First-principles data

K2CaTiSe4 (space group No. 10); HSEsol; computed band gap Eg 0.91 eV
PdAu3Sn6 (space group P3m1), -1.6% biaxial strain in the (0001) plane; r2SCAN+rVV10; computed band gap Eg 0.00 eV
Y3SiN (space group No. 63), +0.5% (001) biaxial strain; r2SCAN; computed band gap Eg 0.00 eV
SnAl2GeP4 (space group No. 38), Amm2-ordered, unlike-pair fraction 0%; r2SCAN; computed band gap Eg 0.00 eV
orthorhombic MnAl6, -2.25% uniaxial strain parallel to [001]; PBEsol; computed band gap Eg 0.00 eV; vs observed: unstrained MnAl6 (Cmcm): band gap = 0 eV (metallic, no gap)
Ni3Au4 (space group No. 139), -2.4% uniaxial strain parallel to [100]; PBEsol; computed band gap Eg 0.00 eV
LaY2Co2B2N3 (space group No. 139); HSE06; computed band gap Eg 0.00 eV
ZrSe2O6 (space group P-3m1); HSE06+D3 (remark: doubtful: it relaxed to a cell whose proportions differ from the given one's by over 8%); computed band gap Eg 5.58 eV
WZn7 (space group No. 225); HSE06; computed band gap Eg 0.00 eV
CdGa2GeAs4 (space group No. 121), in the unit cell of CdGa2SnAs4; HSE06; computed band gap Eg 0.38 eV
CsLi2Cl3 (space group No. 115); AM05; computed band gap Eg 5.52 eV
Zn2MnPN4 (space group Amm2); r2SCAN; computed band gap Eg 0.18 eV
BaInGaO4 (space group No. 74); GW (G0W0 from HSE06); computed band gap Eg 3.31 eV
ScSF (space group No. 194); HSE06; computed band gap Eg 2.56 eV
Co (space group R-3m); PBEsol; computed band gap Eg 0.00 eV; vs observed: Co (P63/mmc): band gap = 0 eV (a metal, no gap)
silicon ditelluride (SiTe2) (space group No. 14); M11; computed band gap Eg 5.67 eV
Tl2AsGeH (space group No. 11); HSE06; computed band gap Eg 0.00 eV
MgHgSn2O6 (space group R3); r2SCAN; computed band gap Eg 1.64 eV
titanium(III) sulfide (Ti2S3) (space group No. 148), +3% uniaxial strain parallel to [11-20]; PBEsol; computed band gap Eg 0.00 eV
BaAgAl3 (space group No. 107); HSEsol; computed band gap Eg 0.00 eV
tin dioxide (SnO2) (space group No. 87), +3.38% [100]/[001] shear strain; PBEsol; computed band gap Eg 1.86 eV; vs observed: unstrained SnO2 (rutile, P42/mnm): band gap = 3.62 eV (298 K)
Ag3CrH6 (space group No. 12); HSEsol; computed band gap Eg 0.90 eV
YScGaN3 (space group No. 44); LDA (VWN); computed band gap Eg 0.85 eV
SrPb2Te3 (space group No. 164); r2SCAN; computed band gap Eg 1.57 eV
NiCo6Ge (space group No. 187), +1.5% (0001) biaxial strain; HSE06; computed band gap Eg 0.00 eV
NbW5Mo2 (space group P4/mmm); MS-B86bl; computed band gap Eg 0.00 eV
Ti2VSi3 (space group No. 38), +1% (010) biaxial strain; r2SCAN; computed band gap Eg 0.00 eV
Rb2KAg3Sb2 (space group No. 166), +2% (10-10) biaxial strain; GW (G0W0 from r2SCAN); computed band gap Eg 1.99 eV
BaCo2Ge (space group No. 194), at 3 GPa; PBEsol; computed band gap Eg 0.00 eV
SnHgZn2S4 (space group I-42m), -3% biaxial strain in the (001) plane; WC; computed band gap Eg 1.10 eV
La3TiSb5 (space group No. 193), -3% uniaxial strain parallel to [11-20]; HSE06; computed band gap Eg 0.00 eV
YCoIn (space group No. 12); r2SCAN; computed band gap Eg 0.00 eV